According to r2SCAN+U, Cs2UBr6 [Fm-3m] has a conduction-band effective mass of 9.30 mₑ.

At the r2SCAN+U+rVV10 level, Tl2CdMnCl6 [R-3] shows a heat of formation of -1.37 eV per atom.

According to r2SCAN+SOC, C16H12FNO5S [P-1] has a spin splitting of the valence band of 0.00 meV, a spin-splitting coefficient αVB of 0.00 eV Å, a conduction-band spin splitting of 0.00 meV and a conduction-band spin-splitting coefficient α of 0.00 eV Å.

According to r2SCAN meta-GGA, Mg2Pt9Ag [P4/mmm] has a bulk modulus B of 210 GPa.

At the r2SCAN+U level, NiVAsO6 [P-31c] shows a Weiss constant θ of -25 K.

According to r2SCAN meta-GGA, Sr2Sb2O2Se3 [C2/m] has a theoretical band gap of 0.94 eV. When Sr2Sb2O2Se3 (P21/c) is measured, the optical gap is 1.72 eV (at an unstated temperature, by diffuse reflectance, on a powder).

At the r2SCAN+rVV10 shifted to the HSE06 gap level, C10H18F6N4Si [P21/c] shows a refractive index at 589 nm at 7° to the c axis of 1.47, a nb(589 nm) of 1.66 and a refractive index at 589 nm for light polarized almost perpendicular to the bc plane of 1.68.

At the r2SCAN meta-GGA level, ordered CaGa0.25Al0.75 [Pmm2] shows a mean net atomic charge of Ca from Bader analysis of 1.32 e, a mean net atomic charge of Ga from Bader analysis of -1.83 e and a mean net atomic charge of Al from Bader analysis of -1.14 e.